{"compound": "YAlO3", "space_group": "R3c", "system": "on the lattice of BiAlO3", "method": "WC", "calculated direct gap Eg,dir [eV]": 5.129}
{"compound": "orthorhombic In₄Al₂N₃P₃", "space_group": "C222, No. 21", "method": "MACE-MPA-0 (machine-learned potential)", "enthalpy of formation [eV atom⁻¹]": -0.25}
{"compound": "FeRh2In", "space_group": "R-3m", "system": "+1% biaxial strain in the (0001) plane", "method": "r2SCAN", "remark": "not the ground state", "out-of-plane strain ε⊥ for the (0001) orientation [%]": -0.797}
{"compound": "hexagonal Zr₄GaC₂S", "space_group": "P6̄m2, No. 187", "method": "AM05", "density of states N(E) averaged over approximately EF ± 0.2 eV [states/eV per atom]": 0.275}
{"compound": "tetragonal CoRuPd₂Si₂ (cobalt ruthenium palladium silicide)", "space_group": "P4̄m2, No. 115", "method": "PET-OMat-S (machine-learned potential)", "remark": "doubtful: the cell and its end members may not have kept one structure", "mixing enthalpy with respect to P4/nmm CoPdSi and P4/nmm RuPdSi [meV/atom]": -10.57}
{"compound": "orthorhombic Cs₂Rb₂AuI₃ (cesium rubidium gold iodide)", "space_group": "Cmmm, No. 65", "method": "PET-MAD-S 1.6+D3(BJ) (machine-learned potential)", "enthalpy of formation [eV atom⁻¹]": -1.50}
{"compound": "trigonal ordered In₀.₂₅Al₀.₇₅P₀.₇₅As₀.₂₅", "space_group": "P3m1, No. 156", "method": "PET-MAD-S 1.6 (machine-learned potential)", "lowest optical-branch frequency at the BZ center (negative for an imaginary mode) [cm⁻¹]": 57.58}
{"compound": "orthorhombic ordered Ba₂Zn₀.₅Cd₀.₅", "space_group": "Cmmm, No. 65", "method": "r2SCAN", "cell length a [Å]": 5.974, "cell parameter along the b axis [Å]": 15.39, "cell parameter along the c axis [Å]": 5.974, "calculated density [g cm⁻³]": 4.397, "mean distance to the closest neighbouring atom [Å]": 3.569, "average distance from Ba to its 9 nearest neighbors [Å]": 3.899}
{"compound": "NiAgC4N4", "space_group": "Cmcm", "method": "rVV10", "remark": "doubtful: two programs disagree under rVV10", "total magnetic moment per atom [μB/atom]": 0.10}
{"compound": "LuHAt2", "space_group": "P63/mmc", "method": "r2SCAN+D3(BJ)", "conduction-band effective mass [m₀]": 0.53}
{"compound": "monoclinic Ga₂AlAs₂P", "space_group": "Cm, No. 8", "method": "optB88-vdW", "remark": "doubtful: it includes the strain energy of another functional's geometry", "enthalpy of formation [eV atom⁻¹]": -0.43}
{"compound": "AlSb", "space_group": "F-43m", "method": "WC", "volume per atom [Å3/atom]": 29.1, "experiment": "volume = 28.86 Å³/atom (diffraction)"}
{"compound": "trigonal CaSnSeO₆", "space_group": "P312, No. 149", "method": "r2SCAN", "remark": "doubtful: two programs disagree under PBEsol", "ne − no": -0.182}
{"compound": "cubic SrPd₄In intermetallic", "space_group": "F4̄3m, No. 216", "method": "rSCAN", "volume per atom [Å3/atom]": 18.8}
{"compound": "stannite Cu₂HgSnTe₄", "method": "r2SCAN", "enthalpy of formation [eV atom⁻¹]": -0.19}
{"compound": "tetragonal La₅Te (lanthanum telluride)", "space_group": "P4/mmm, No. 123", "method": "r2SCAN", "calculated density [g cm⁻³]": 6.352, "mean distance to the closest neighbouring atom [Å]": 3.548, "cell length a [Å]": 4.036, "cell parameter along the c axis [Å]": 13.19, "average distance from the La site to its first coordination shell [Å]": 3.789}
{"compound": "trigonal ordered NbSe₁.₇₅S₀.₂₅", "space_group": "P3m1, No. 156", "method": "r2SCAN+rVV10", "volume per atom [Å3/atom]": 21.8}
{"compound": "tetragonal NaLiTe (sodium lithium telluride)", "space_group": "P4/nmm, No. 129", "method": "mBEEF", "conduction-band effective mass [m₀]": 0.45}
{"compound": "tetragonal Hf₂MnRh intermetallic", "space_group": "P4/mmm, No. 123", "method": "r2SCAN+rVV10", "density of states N(E) averaged over approximately EF ± 0.2 eV [states/eV per atom]": 0.257, "average band velocity magnitude at EF [10⁵ m/s]": 4.391}
{"compound": "tetragonal LaCo₂B₂ (lanthanum cobalt boride)", "space_group": "I4/mmm, No. 139", "system": "under biaxial strain of -2% in the (001) plane", "method": "MACE-MPA-0 (machine-learned potential)", "remark": "without LO-TO splitting", "highest-frequency Γ mode without LO–TO splitting [cm⁻¹]": 565}
{"compound": "cubic Ca₄Ga₆O₁₃ (calcium gallium oxide)", "space_group": "I4̄3m, No. 217", "system": "in the Ca₄Al₆O₁₃ lattice", "method": "HSE06", "remark": "without LO-TO splitting", "highest-frequency Γ mode without LO–TO splitting [cm⁻¹]": 796}
{"compound": "tetragonal ordered Hf₀.₅Ti₀.₅Ru", "space_group": "P4/mmm, No. 123", "system": "in the HfRu₂In lattice", "method": "HSE06", "density of states N(E) averaged over approximately EF ± 0.2 eV [states/eV per atom]": 0.147}
{"compound": "cubic HfPdAgCd intermetallic", "space_group": "F4̄3m, No. 216", "method": "PBEsol", "enthalpy of formation [eV atom⁻¹]": -0.32}
{"compound": "trigonal CoCuW₂P₄ (cobalt copper tungsten phosphide)", "space_group": "P3̄m1, No. 164", "method": "rev-vdW-DF2", "volume per atom [Å3/atom]": 13.8}
{"compound": "cubic WTi intermetallic", "space_group": "Fd3̄m, No. 227", "method": "LDA", "density of states N(E) averaged over approximately EF ± 0.2 eV [states/eV per atom]": 1.484}
{"compound": "tetragonal Ga₂AlP₂N", "space_group": "I4̄m2, No. 119", "method": "LDA", "calculated direct gap Eg,dir [eV]": 0.669}
{"compound": "tetragonal Mg₄LaZn intermetallic", "space_group": "P4/mmm, No. 123", "method": "HSE06", "lowest optical-branch frequency at the BZ center (negative for an imaginary mode) [cm⁻¹]": 68.94}
{"compound": "tetragonal Cs₄TlI₄Cl", "space_group": "I4, No. 79", "system": "uniaxially strained by -0.8% along [100]", "method": "PBEsol", "remark": "without LO-TO splitting", "highest-frequency Γ mode without LO–TO splitting [cm⁻¹]": 110}
{"compound": "trigonal Ca₂In₂S₅ (calcium indium sulfide)", "space_group": "P3̄m1, No. 164", "method": "r2SCAN+D3(BJ)", "calculated direct gap Eg,dir [eV]": 1.155}
{"compound": "Sc2TiInN", "space_group": "P4/mmm", "method": "HSE06", "calculated band gap Eg [eV]": 0.00}
{"compound": "tetragonal ordered CsLiTe₀.₇₅S₀.₂₅", "space_group": "I4mm, No. 107", "method": "r2SCAN", "volume per atom [Å3/atom]": 33.4}
{"compound": "tetragonal FeRhAl₂ intermetallic", "space_group": "P4/mmm, No. 123", "method": "r2SCAN", "calculated density [g cm⁻³]": 7.161, "mean distance to the closest neighbouring atom [Å]": 2.496, "cell length a [Å]": 2.907, "cell parameter along the c axis [Å]": 5.839, "mean Rh-site bond distance (CN = 14) [Å]": 2.719}